HSE06 run on (001) Al2AuMg8 surface (Immm), d_slab = 7.1 Å finished: calculated band gap = 0.0 eV
HSE06 run on (010) PdCs2S2 surface (Immm), d_slab = 11.0 Å finished: calculated band gap = 1.6 eV
r2SCAN+D3(BJ) run on (100) Al3Cu8 surface (C2/m), d_slab = 4.0 Å finished: calculated band gap = 0.0 eV
r2SCAN+SOC run on (001) Sn2LaLi surface (Cmcm), d_slab = 11.3 Å finished: calculated band gap = 0.0 eV
LDA run on (010) PbAg2Br4 surface (C2/m), d_slab = 11.2 Å finished: calculated band gap = 1.9 eV
PBEsol run on Pd3Pt4Sb (I4/mmm) finished: calculated band gap = 0.0 eV
HSE06 run on (10-10) Sc2MgB6 surface (P6/mmm), d_slab = 9.3 Å finished: calculated band gap = 0.0 eV
r²SCAN run on (100) Al2CaSe4 surface (I422), d_slab = 14.9 Å finished: calculated band gap = 3.4 eV
HISS run on In2Y6C (Fm-3m) finished: calculated band gap = 0.0 eV
HSE06 run on (11-20) InTi2S surface (R3m), d_slab = 5.0 Å finished: calculated band gap = 0.0 eV
HSE06 run on M'-TaGdO4 (remark: doubtful: the k-points may have missed a band edge, or a crossing of bands) finished: calculated band gap = 5.7 eV
HISS run on (100) SnY5Se4 surface (I4/m), d_slab = 4.6 Å finished: calculated band gap = 0.0 eV
vdW-DF2 run on (100) GaIn2As2Sb surface (I-4m2), d_slab = 6.4 Å (remark: doubtful: the gap is so narrow that the bands may be crossed or inverted) finished: calculated band gap = 0.1 eV
HSE06 run on Al2PdFe2B2 (Cmmm) finished: calculated band gap = 0.0 eV
r2SCAN+D3(BJ)-ATM run on (110) Zr8N3O2 surface (C2/m), d_slab = 11.0 Å finished: calculated band gap = 0.0 eV
PBEsol run on (100) SnFr2I4 surface (I4/mmm), d_slab = 12.3 Å finished: calculated band gap = 1.3 eV
HSE06 run on (110) Fr2Se3 surface (Cmc21), d_slab = 13.0 Å finished: calculated band gap = 2.0 eV
HSE06 run on Al4CoIr2 (R-3m) finished: calculated band gap = 0.0 eV
PBEsol run on RhPt3In, (001) film, about 8 Å thick ({110} on the underlying tetragonal axes), with Ga for the outermost In finished: calculated band gap = 0.0 eV
r2SCAN+rVV10 run on Hf3Ba3As2P4 (P-1) finished: calculated band gap = 0.0 eV
N12-SX run on InSbSe3 (P3m1), sheet, 1 layer finished: calculated band gap = 1.2 eV [observed: bulk InSbSe3 (α, orthorhombic): band gap = 1.1 eV]
HSE06 run on Zn2AgLiPd2Ba2 (Pm) finished: calculated band gap = 0.0 eV
HSE06 run on (100) Cu4Ni4Pt surface (I4/mmm), d_slab = 11.4 Å finished: calculated band gap = 0.0 eV
TM run on (100) IrY3 surface (Pnma), d_slab = 7.2 Å finished: calculated band gap = 0.0 eV [observed: bulk IrY3 (Pnma): band gap = 0 eV (metallic, no gap)]
HSE06 run on (11-20) VMnCsCl6 surface (P312), d_slab = 9.5 Å finished: calculated band gap = 2.3 eV
LDA run on PdTiGe (P-62m) finished: calculated band gap = 0.0 eV
PBEsol run on (110) CuMgCa surface (P21/c), d_slab = 8.3 Å finished: calculated band gap = 0.0 eV
HSE12 run on MgHg2SSe2 (Cmc21), (010) surface, 10.9 Å film finished: calculated band gap = 2.1 eV
HISS run on Al5Ru6Mo (Immm) finished: calculated band gap = 0.0 eV
r²SCAN run on InTi, (001)-oriented film, ~10 Å thick ({10-10} of the parent hexagonal lattice), outermost In replaced by Au finished: calculated band gap = 0.0 eV
M11 run on Mg5SrSe6 (C2/m) finished: calculated band gap = 7.9 eV
MVS run on InAl2Sn3Ba6 (Cm) finished: calculated band gap = 0.0 eV